DFT results

| crystal | space group | case | method | calculated band gap [eV] | lab value |
|---|---|---|---|---|---|
| ordered Sc₀.₅Ga₀.₂₅Al₀.₂₅N | I-4 | -1.5% uniaxial strain along [110] | GW (G0W0@HSE06) | 4.2 | - |
| Ga₃Y₂ | Cmcm | - | rMS-RPBEl | 0.0 | - |
| TeAsI | C2/m | - | SCAN | 0.6 | - |
| Sc₂CdO₄ | Fd-3m | at 4 GPa | HSE06 | 4.6 | - |
| Cu₃Pt | P4/nmm | +2.4% biaxial strain in the (001) plane | WC | 0.0 | unstrained Cu3Pt (disordered fcc (A1), Fm-3m): band gap 0 eV (metallic, no gap) |
| orthorhombic antiperovskite Ca₃SiO | Pnma | - | HSEsol | 0.6 | band gap 0.87 eV (powder, diffuse reflectance) |
| HfSb₂ (hafnium diantimonide) | Pnma | - | r2SCAN | 0.0 | - |
| C₁₆H₁₁ClO | P1 | - | r2SCAN+D3(BJ) | 2.4 | - |
| ordered Ag₂In₀.₅Ga₀.₅ | Cmcm | -1.5% biaxial strain in the (100) plane | PBEsol | 0.0 | - |
| C₁₁H₁₅AgCl₂N₂O₂ | P1 | - | PBEsol0 | 2.3 | - |
| SnZnK₂Se₄ | I-42m | - | MS-PBEl | 2.2 | - |
| SrPdPb3 | I4mm | on the lattice of SrPdSn3 | OFR2 | 0.0 | - |
| CaLaIr4As4 | P4/mmm | +4.5% biaxial strain in the (001) plane, other dimensions held | HSE06 | 0.0 | - |
| GaFeInF₆ | C2 | spins parallel | HSE06 | 3.5 | - |
| polar orthorhombic hafnium oxide | Pca2₁ | - | r2SCAN | 4.9 | HfO2 (monoclinic, P21/c): band gap 5.7 eV |
| Fe₂CuSrF₈ | Cmmm | - | r2SCAN | 0.0 | - |